r2SCAN run on monoclinic TaNbN2 [C2/m], at 1.5 gigapascals finished: a-axis lattice constant = 10.34 angstrom, lattice constant b = 3.091 angstrom, lattice parameter c = 5.451 angstrom, theoretical density = 11.64 g/cm³, mean nearest-neighbor separation = 2.139 angstrom, min. Ta–1NN distance = 2.065 angstrom
PBEsol run on SnPtTe4, freestanding sheet finished: mean nearest-neighbor separation = 2.718 angstrom, z_max − z_min of the atomic positions = 3.300 angstrom, a-axis lattice constant = 3.982 angstrom, lattice constant b = 6.961 angstrom, ⟨d⟩ from the Te site to its 3 NNs = 2.798 angstrom
PBEsol run on CrFeBr6, freestanding sheet (remark: not the ground state) finished: maximum local spin moment = 3.757 μB
r²SCAN+rVV10 run on HfS2 (hafnium(IV) sulfide), freestanding sheet, +3% in-plane uniaxial strain perpendicular to the shortest lattice vector (remark: without LO-TO splitting) finished: highest-frequency Γ mode without LO–TO splitting = 323 cm^-1
PBEsol run on orthorhombic RhIrO4 [Cmmm], at 16 gigapascals finished: volume = 9.9 A^3/atom
LDA run on rhombohedral AgIn2 [R3m], at 1 gigapascals finished: average DOS within approximately ±0.2 eV of the Fermi level = 0.357 states/eV per atom
LDA run on hexagonal MnS (manganous sulfide) [P63/mmc], at 7.5 gigapascals finished: volume = 12.0 A^3/atom; vs observed: MnS (F-43m) at ambient pressure: volume 21.95 Å³/atom (diffraction)
GFN1-xTB (tight binding) run on SiGe [P3m1], -1.5% biaxial strain in the (11-20) plane finished: E_strained − E_unstrained = 4.959 meV per atom, average in-plane stress (tensile positive) = -2.292 GPa